DFT results

Calculations on the cadmium tin oxide CdSnO₃ [No. 155] (+3% biaxial strain in the (11-20) plane) with MACE-MPA-0 (machine-learned potential) yield a mean atomic volume of 13.8 Å³ per atom. With LDA, we obtain for the mercury chloride HgCl₂ [No. 166] a mean atomic volume of 24.0 Å³ per atom. In the lab, HgCl2 (Pnma) shows a volume of 27.37 Å³/atom (diffraction). Calculations on Ge₂Sb₂S₅ [No. 8] with PBEsol yield a mean atomic volume of 22.5 Å³ per atom. Calculations on HfAsI [No. 156] with PET-OMAD-S+D3(BJ) (machine-learned potential) yield a mean atomic volume of 25.5 Å³ per atom. With PBEsol, we obtain for Al₇P₃As₂Sb₂ [No. 160] a mean atomic volume of 23.5 Å³ per atom. With r²SCAN, we obtain for ordered PdNi₃Ge₃.₅Si₀.₅ [No. 6] (-1% biaxial strain in the (001) plane) a mean atomic volume of 13.7 Å³ per atom. Calculations on VNbO4 [I-4m2] (spins alternating (101) planes) with PBEsol yield a mean atomic volume of 11.8 Å³ per atom. With LDA+U, we obtain for AgSbTi2O6 [R3] (-0.75% biaxial strain in the (0001) plane) (remark: doubtful: it relaxed to a cell whose proportions differ from the given one's by over 8%) a mean atomic volume of 12.3 Å³ per atom. With PET-OMat-S (machine-learned potential), we obtain for rutile CrO₂ [No. 136] a mean atomic volume of 10.0 Å³ per atom. Experimentally, CrO2 (P42/mnm) has a volume of 9.50 Å³/atom (diffraction). Calculations on the tungsten niobium carbide W₂NbC₃ [No. 164] with SevenNet-0 (machine-learned potential) (remark: doubtful: it relaxed to a cell whose proportions differ from the given one's by over 8%) yield a mean atomic volume of 10.9 Å³ per atom. Calculations on ordered Ga₀.₂Al₀.₈P [No. 119] (+0.5% biaxial strain in the (001) plane) with GFN1-xTB (tight binding) yield a mean atomic volume of 21.7 Å³ per atom. Calculations on ordered W₀.₅Mo₀.₅O₃ [No. 123] (at 5 GPa) with PET-OMat-S (machine-learned potential) yield a mean atomic volume of 13.8 Å³ per atom.